{"formula": "tetragonal HfTi2Mg", "sg": "P4/mmm, #123", "xc": "PBEsol", "VRH shear modulus G [GPa]": 48.69, "E_Hill [GPa]": 124.4, "elastic stiffness coefficient c11 [GPa]": 143.9, "elastic stiffness coefficient c12 [GPa]": 68.27, "elastic stiffness coefficient c13 [GPa]": 67.68, "elastic stiffness coefficient c33 [GPa]": 141.4}
{"formula": "hexagonal CaTe (calcium telluride)", "sg": "P63/mmc, #194", "case": "P = 1.5 GPa, initial structure: wurtzite", "experiment": "CaTe (Fm-3m) at ambient pressure: volume 31.93 Å³/atom (diffraction)", "xc": "r²SCAN+rVV10", "mean atomic volume [Å³ per atom]": 37.8}
{"formula": "FeB-type hafnium monosilicide", "sg": "Pnma, #62", "xc": "SCAN+rVV10", "near-Fermi-level density of states (DOS, window half-width ≈ 0.4 eV) [states/eV per atom]": 0.248}
{"formula": "tetragonal BaZnTiSe4", "sg": "P4/nbm, #125", "xc": "LDA", "mean atomic volume [Å³ per atom]": 27.2}